How well do first-principles methods describe fluorite CdF2 (Fm-3m)?

### Shear modulus
| source | value | notes |
|---|---|---|
| experiment | 33.01 GPa | fluorite, 295 K, Hill average of single-crystal constants, ultrasonic pulse |
| experiment | 33 GPa | - |
| experiment | 32.62 GPa | fluorite, 295 K, Hill average of single-crystal constants, ultrasonic pulse |
| optB88-vdW | 25.58 GPa | calculated |
| LDA | 35.92 GPa | calculated |
| r²SCAN+D4 | 35.2 GPa | calculated |
| PBE | 27.05 GPa | calculated |
| PBE+D3 | 28.8 GPa | calculated |
| vdW-DF-cx | 30.5 GPa | calculated |
| BLYP | 25 GPa | calculated |
| MACE-MPA-0 (machine-learned potential) | 23.21 GPa | calculated |
| r²SCANh | 35.6 GPa | calculated |
| optB86b-vdW | 30.1 GPa | calculated |
| HSE06 | 30.9 GPa | calculated |
| PBE0 | 31.5 GPa | calculated |
| revTPSS | 32 GPa | calculated |
| PBEsol | 31.65 GPa | calculated |

### C44
| source | value | notes |
|---|---|---|
| experiment | 22 GPa | fluorite, single crystal, 295 K |
| experiment | 21.75 GPa | fluorite, single crystal, 300 K, ultrasonic |
| r2SCAN | 24.1 GPa | calculated |
| vdW-DF2 | 17 GPa | calculated |
| vdW-DF3-opt2 | 20.4 GPa | calculated |
| LAK | 28.1 GPa | calculated |
| AM05 | 18.3 GPa | calculated |
| PBE | 16.9 GPa | calculated |
| PBE0 | 20.2 GPa | calculated |
| B3LYP | 18.7 GPa | calculated |
| HSE06 | 19.6 GPa | calculated |
| revTPSS | 22 GPa | calculated |
| RPBE | 10.5 GPa | calculated |
| LDA | 25.4 GPa | calculated |
| PBEsol | 21.69 GPa | calculated |
| r²SCAN+D4 | 24.6 GPa | calculated |

### Longitudinal speed of sound
| source | value | notes |
|---|---|---|
| experiment | 4.829 km/s | fluorite, 295 K, Hill average of single-crystal constants, ultrasonic pulse |
| experiment | 4.838 km/s | fluorite, 295 K, Hill average of single-crystal constants, ultrasonic pulse |
| RPBE | 4.3 km/s | calculated |
| BEEF-vdW | 4.48 km/s | calculated |
| vdW-DF3-opt2 | 4.81 km/s | calculated |
| r²SCAN+rVV10 | 5.06 km/s | calculated |
| r2SCAN | 4.994 km/s | calculated |
| LDA | 5.118 km/s | calculated |
| PET-OMAD-S (machine-learned potential) | 4.748 km/s | calculated |
| LAK | 5.17 km/s | calculated |
| PBEsol | 4.887 km/s | calculated |
| PBE | 4.61 km/s | calculated |
| BLYP | 4.55 km/s | calculated |
| PBE+D3 | 4.71 km/s | calculated |
| r²SCAN+D4 | 5.02 km/s | calculated |
| SCAN | 5.02 km/s | calculated |

### Volume
| source | value | notes |
|---|---|---|
| experiment | 13.03 Å³/atom | diffraction |
| WC | 13.09 Å³/atom | calculated |
| HSE06 | 13.25 Å³/atom | calculated |
| PBE | 13.78 Å³/atom | calculated |
| BLYP+D3 | 13.9 Å³/atom | calculated |
| r2SCAN | 13.04 Å³/atom | calculated |
| vdW-DF2 | 14.22 Å³/atom | calculated |
| HSE06+D3 | 12.96 Å³/atom | calculated |
| PBEsol | 13.07 Å³/atom | calculated |
| r²SCAN+D4 | 12.95 Å³/atom | calculated |
| rVV10 | 13.56 Å³/atom | calculated |
| PBE0 | 13.22 Å³/atom | calculated |
| rSCAN | 12.94 Å³/atom | calculated |
| MACE-MPA-0 (machine-learned potential) | 13.81 Å³/atom | calculated |
| optB86b-vdW | 13.25 Å³/atom | calculated |

### Cohesive energy
| source | value | notes |
|---|---|---|
| experiment | 3.32 eV per atom | heats of formation |
| r²SCAN+rVV10 | 3.56 eV/atom | calculated |
| AFQMC on cohesion (with the RPA's size correction) | 3.43 eV/atom | calculated |
| AFQMC | 3.427 eV/atom | calculated |
| diffusion Monte Carlo on cohesion (with LDA's fixed nodes) | 3.45 eV/atom | calculated |
| RPA, on the r²SCAN structure | 3.19 eV/atom | calculated |
| AFQMC, on the r²SCAN structure | 3.44 eV/atom | calculated |
| PBE | 3.2 eV/atom | calculated |
| diffusion Monte Carlo, on the r²SCAN structure | 3.39 eV/atom | calculated |
| r2SCAN | 3.44 eV/atom | calculated |

### C12
| source | value | notes |
|---|---|---|
| experiment | 67 GPa | cubic |
| MACE-MPA-0 (machine-learned potential) | 55.99 GPa | calculated |
| r²SCAN0 | 76.5 GPa | calculated |
| OFR2 | 74.8 GPa | calculated |
| BEEF-vdW | 50.5 GPa | calculated |
| r2SCAN | 74.2 GPa | calculated |
| PBE | 59.1 GPa | calculated |
| LDA | 88.75 GPa | calculated |
| PBE0 | 65.9 GPa | calculated |
| revPBE+D3 | 57.3 GPa | calculated |
| HSE06+D3 | 70.8 GPa | calculated |
| optB88-vdW | 63.05 GPa | calculated |
| HSE06 | 64.7 GPa | calculated |
| MS2 | 71.3 GPa | calculated |
| PBEsol | 73.4 GPa | calculated |